First-principles data

Ni2Ti3Cu3Al2 [Pm] / PBEsol+SOC / magnetic moment: 0.10 μB per atom
Ga₄Al₃P₄As₃ [Imm2, #44] / PBEsol / transverse speed of sound in a polycrystal: 3.410 km/s / elastic Debye temperature: 406.9 K / hole mass (harmonic mean over directions): 0.242 m_e
intermetallic Ta₂Al₃ [Cmcm, #63], at a pressure of 15 GPa / PET-OMat-S (machine-learned potential) / volume: 15.1 Å³ per atom
Gd2S3-type Y₂O₃, +1.6% (001) biaxial strain / SOGGA11-X / computed band gap: 6.39 eV; vs experimental value: unstrained Y2O3 (cubic bixbyite, Ia-3): optical gap = 5.71 eV (powder, diffuse reflectance)
intermetallic Au₃InSn₃ [R3̄, #148] / rev-vdW-DF2 / density of states within about 0.4 eV of the Fermi level: 0.423 states/eV per atom
CsLiZnTe2 [I-4m2] / PET-OMAD-S (machine-learned potential) / bulk modulus: 21 GPa
HgBe₂SeTe₂ [C222, #21] / PBEsol / density of states within about 0.2 eV of the Fermi level: 0.046 states/eV per atom
calcium iron gallium carbide (Ca₂Fe₂Ga₂C) [C2/m, #12] / PBEsol / formation energy: -0.22 eV per atom
intermetallic IrNi₂Cu₂ [Imm2, #44] / MACE-MPA-0 (machine-learned potential) / formation energy: 0.09 eV per atom
monoclinic Ga₂Se₃, uniaxial strain ε = -2% along [001] / PBEsol / hole mass (harmonic mean over directions): 0.271 m_e / energy relative to the unstrained cell: 2.306 meV/atom / uniaxial stress, positive in tension: -1.404 GPa
Cd₇BeS₆Se₂ [P3m1, #156], -1% (112̄0) biaxial strain / PBEsol / computed band gap: 0.68 eV
technetium silver fluoride (TcAgF₆) [R3̄, #148] / r2SCAN / formation energy: -1.96 eV per atom
r-BN [R3m, #160] / DD-RSH-CAM / computed smallest direct gap: 7.508 eV; vs experimental value: BN (hexagonal (layered), P63/mmc): smallest direct gap = 6.42 eV (film, 300 K, photocurrent excitation spectroscopy)
intermetallic Al₃NiRh [P3m1, #156] / r2SCAN / bulk modulus: 151 GPa
hafnium niobium molybdenum sulfide (HfNbMoS₆) [R3, #146] / rVV10 (remark: not the ground state) / formation energy: -1.13 eV per atom
Y3GaSe4S2 [P1], +1.2% biaxial strain in the (001) plane / HSE06 / computed band gap: 2.50 eV
C₂₀H₁₇ClN₂O₄ [P1, #1] / r²SCAN+D3(BJ) (remark: doubtful) / hole mass (harmonic mean over directions): 6.616 m_e
AgSbS₁₆F₆ [C2/c, #15] / DD-r²SCANH / computed band gap: 4.56 eV
intermetallic CrPt₄Ni₃ [I4/mmm, #139], uniaxial [001] strain of -3.6%, laterally clamped / PBEsol / density of states within about 0.2 eV of the Fermi level: 1.453 states/eV per atom / spin polarisation near the Fermi level: 5.26 % / largest spin moment on one atom: 1.998 μB / magnetocrystalline anisotropy (positive for an easy axis): -0.214 meV/atom / magnetocrystalline anisotropy per volume (positive for an easy axis): -2.747 MJ/m³ / orbital moment of the most magnetic element: 0.067 μB
calcium magnesium vanadium oxide (CaMgV₂O₇) [C2, #5] / PET-OMAD-S (machine-learned potential) / bulk modulus: 83 GPa
ScHfSb [P4/nmm] / r2SCAN / formation energy: -0.76 eV per atom
gadolinium gold silicide (GdAu₆Si₂) [P4/mmm, #123] / SevenNet-l3i5 (machine-learned potential) / volume: 18.7 Å³ per atom
Ag₄SiCSe₆ [Pm, #6] / LDA (remark: doubtful: it relaxed to a cell whose proportions differ from the given one's by over 8%) / density of states within about 0.4 eV of the Fermi level: 0.134 states/eV per atom
ZnAs₂Te [R3m, #160] / r²SCAN+D3(BJ) / bulk modulus: 51 GPa